{"compound": "rhombohedral Mn3WO6", "space_group": "R-3", "method": "GW (G₀W₀@r2SCAN)", "theoretical band gap [eV]": 2.50}
{"compound": "trigonal KTl3Co2Cl8", "space_group": "P-3m1", "method": "DFT-HSE06", "theoretical band gap [eV]": 4.48}
{"compound": "triclinic Ni3OF5", "space_group": "P1", "method": "DFT-HSE06", "theoretical band gap [eV]": 2.81}
{"compound": "monoclinic K3PrY2Te6", "space_group": "C2/m", "method": "r2SCAN+rVV10", "remark": "4f levels left out", "theoretical band gap [eV]": 1.56}
{"compound": "Pb2ZrTiO6", "space_group": "R3m", "method": "DFT-HSE06", "theoretical band gap [eV]": 3.88}
{"compound": "orthorhombic CuZnAuO4", "space_group": "Imma", "method": "DFT-r2SCAN", "theoretical band gap [eV]": 0.27}
{"compound": "Na2TlPbCl6", "space_group": "R3", "method": "DFT-HSE06", "theoretical band gap [eV]": 0.80}
{"compound": "tetragonal Ba3Zr2S7", "space_group": "I4/mmm", "experiment": "Ba3Zr2S7 (P42/mnm): band gap 1.28 eV (single crystal, 295 K, photoluminescence peak)", "method": "r2SCAN+rVV10", "theoretical band gap [eV]": 0.78}
{"compound": "Cs2KNpO5", "space_group": "Immm", "method": "DFT-HSE06", "theoretical band gap [eV]": 3.04}
{"compound": "cubic BaPdZn", "space_group": "P213", "method": "DFT-r2SCAN", "theoretical band gap [eV]": 0.00}
{"compound": "monoclinic NiSc6Se5", "space_group": "C2/m", "method": "DFT-HSE06", "theoretical band gap [eV]": 0.00}
{"compound": "monoclinic AgPd(BF4)2", "space_group": "C2/m", "method": "DFT-HSE06", "theoretical band gap [eV]": 3.37}
{"compound": "monoclinic Y3InGa3", "space_group": "C2/m", "method": "DFT-r2SCAN", "theoretical band gap [eV]": 0.00}
{"compound": "monoclinic Na6CdSn2", "space_group": "C2/m", "method": "DFT-HSE06", "theoretical band gap [eV]": 0.00}
{"compound": "BiMnO(PO4)", "space_group": "P-1", "method": "DFT-HSE06", "theoretical band gap [eV]": 4.09}
{"compound": "C-type Gd2O3", "experiment": "band gap 5.3 eV (approximate)", "method": "DFT-HSE06", "theoretical band gap [eV]": 5.15}
{"compound": "orthorhombic Cs4Zn2PbGe", "space_group": "Amm2", "method": "DFT-HSE06", "theoretical band gap [eV]": 0.72}
{"compound": "orthorhombic RbCdGaF6", "space_group": "Imma", "method": "DFT-HSE06", "theoretical band gap [eV]": 6.34}
{"compound": "triclinic C9H12Cl2N4", "space_group": "P-1", "method": "DFT-HSE06", "theoretical band gap [eV]": 4.66}
{"compound": "orthorhombic Tm2Te3", "space_group": "Fddd", "method": "r2SCAN+rVV10", "remark": "4f levels left out", "theoretical band gap [eV]": 0.81}
{"compound": "NaIn(PO4)F", "space_group": "C2/c", "method": "DFT-HSE06", "theoretical band gap [eV]": 5.38}
{"compound": "tetragonal Na3AuO2", "space_group": "P42/mnm", "method": "DFT-HSE06", "theoretical band gap [eV]": 3.00}
{"compound": "monoclinic RbSrNbO4", "space_group": "P21/m", "method": "DFT-HSE06", "theoretical band gap [eV]": 5.63}
{"compound": "Tl2PbHfSe4", "space_group": "C2/c", "method": "r2SCAN+rVV10", "theoretical band gap [eV]": 0.80}